{"formula": "lutetium(III) sulfide", "sg": "R3̄m", "case": "(0001)-plane biaxial strain: +2%", "xc": "N12-SX", "computed smallest direct gap [eV]": 3.548}
{"formula": "scandium(III) oxide", "sg": "R3̄", "xc": "AM05", "computed smallest direct gap [eV]": 4.170, "experiment": "Sc2O3 (cubic, Ia-3): band gap = 6.0 eV"}
{"formula": "C2H6Se2", "sg": "P212121", "xc": "r2SCAN+D3(BJ)", "computed smallest direct gap [eV]": 3.773}
{"formula": "B₅GaN₄P₂", "sg": "P6̄m2", "xc": "GW (G0W0 from HSE06)", "computed smallest direct gap [eV]": 1.872}
{"formula": "delafossite CuO₂Sc", "sg": "R3̄m", "case": "+4.5% (112̄0) biaxial strain, out-of-plane dimension fixed", "xc": "HSE06", "computed smallest direct gap [eV]": 3.787, "energy relative to the unstrained cell [meV/atom]": 56.03, "mean in-plane stress, positive in tension [GPa]": 14.39, "experiment": "unstrained CuO2Sc (3-layer polytype, R-3m): optical gap = 3.88 eV (powder, UV-vis absorption spectra)"}
{"formula": "SrZrSe3", "sg": "Pnma", "case": "+1% uniaxial strain along [001]", "xc": "HSE06", "computed smallest direct gap [eV]": 0.896}
{"formula": "Bi₄SiTe₇", "sg": "P3̄m1", "xc": "BEEF-vdW", "computed smallest direct gap [eV]": 0.689}
{"formula": "BeCdSe₃Zn", "sg": "Imm2", "case": "uniaxial strain ε = -2.4% along [010]", "xc": "mBEEF", "computed smallest direct gap [eV]": 2.023}
{"formula": "lead sulphide", "sg": "Cmcm", "case": "at a pressure of 8 GPa", "xc": "mBEEF", "computed smallest direct gap [eV]": 1.288, "experiment": "PbS (rocksalt, Fm-3m) at ambient pressure: smallest direct gap = 0.41 eV (300 K)"}
{"formula": "Rn", "sg": "P6₃/mmc", "xc": "HSE06+D3", "computed smallest direct gap [eV]": 6.068, "hole mass (harmonic mean over directions) [m_e]": 1.682, "shear modulus (Hill average) [GPa]": 0.99, "Young's modulus (Hill average) [GPa]": 2.49, "elastic constant C11 [GPa]": 3.21, "elastic constant C12 [GPa]": 1.17}
{"formula": "Cd₃MgSSe₃", "sg": "P3m1", "case": "(0001)-plane biaxial strain: -3%", "xc": "PBEsol+D3(BJ)", "computed smallest direct gap [eV]": 0.807}
{"formula": "HfZrMo4O16", "sg": "C2/m", "xc": "r²SCAN", "computed smallest direct gap [eV]": 3.287}
{"formula": "AlGa₇Se₇Te", "sg": "P3m1", "case": "uniaxial strain ε = -1% along [11̄00]", "xc": "rev-vdW-DF2", "computed smallest direct gap [eV]": 0.437}
{"formula": "C5FeO5", "sg": "C2/c", "case": "at 6 GPa", "xc": "HSE06+D3", "computed smallest direct gap [eV]": 4.721}
{"formula": "Mg3ZnAl2P2N8", "sg": "P1", "xc": "r2SCANh", "computed smallest direct gap [eV]": 4.496}
{"formula": "B₃GaN₂P₂", "case": "two-dimensional crystal, uniaxial strain εyy = +2%, y in-plane and ⊥ shortest lattice vector", "xc": "GW (G0W0 from r2SCAN)", "computed smallest direct gap [eV]": 3.780}